Computed values

| formula | space group | case | experiment | functional | result |
|---|---|---|---|---|---|
| HgZr$_4$ | C2/m, #12 | - | - | r2SCAN meta-GGA | volume per atom 22.7 A^3/atom |
| CBrN | Pmmn, #59 | -1.6% (010) biaxial strain | - | rVV10 | theoretical smallest valence-to-conduction band gap at the same k-point 4.535 eV |
| C$_{10}$H$_{10}$Cl$_2$CdN$_6$O$_2$ | P-1, #2 | - | - | PET-OMat-S+D3(BJ) (machine-learned potential) | volume per atom 10.8 A^3/atom |
| Rb$_3$SbBr$_6$ | Fm-3m, #225 | under 3 GPa | - | HSE06@PBE | theoretical smallest valence-to-conduction band gap at the same k-point 3.494 eV |
| VHf$_2$ScC$_4$ | P2/m, #10 | - | - | BEEF-vdW | volume per atom 11.6 A^3/atom |
| AlIn$_4$Sb$_5$ | Cm, #8 | - | - | PET-OMat-S (machine-learned potential) | E$_f$ -0.11 eV atom⁻¹ |
| C2H4N2S2 | P21/c | at 2 GPa | - | HSE06+D3(BJ) | theoretical energy gap 3.21 eV |
| wurtzite mercuric sulfide | P6$_3$mc, #186 | - | HgS (cinnabar): bulk modulus = 19.4 GPa (isothermal, powder XRD) | DFT (PBEsol) | bulk modulus K 60 GPa |
| UGeS | I4/mmm, #139 | - | - | HSE06 hybrid DFT | net magnetic moment μ 0.66 μB per atom |
| AlZn$_2$NO$_2$ | Cmc2$_1$, #36 | - | - | DFT (PBEsol) | lowest zone-center optical phonon frequency (negative if imaginary) 112.0 1/cm |
| V2NbGa2 | P4/mbm | - | - | PET-OMat-S (machine-learned potential) | E$_f$ -0.17 eV atom⁻¹ |
| Ni$_2$Pt$_3$Co$_2$ | I4mm, #107 | uniaxially strained by -1.2% along [110] | - | EAM (force field) | volume per atom 12.5 A^3/atom |
| CoMnV$_6$ | Cmmm, #65 | +0.75% (010) biaxial strain | - | PET-OMat-S (machine-learned potential) | volume per atom 12.6 A^3/atom |
| Cd$_2$Pb$_2$STe$_3$ | C2/m, #12 | - | - | r2SCAN meta-GGA | E$_f$ -0.46 eV atom⁻¹ |
| CuBa$_2$O$_3$ | Immm, #71 | uniaxially strained by +2.4% along [010] | - | r2SCAN meta-GGA | cell length a 3.772 Å; cell length b 4.214 Å; c lattice constant 12.99 Å; mass per unit volume 6.212 g/cm3; average nearest-neighbour interatomic distance 2.195 Å; minimum first-shell distance around Cu 1.906 Å |
| brookite titania | - | - | volume = 10.72 Å³/atom (diffraction) | r2SCAN meta-GGA | volume per atom 10.8 A^3/atom |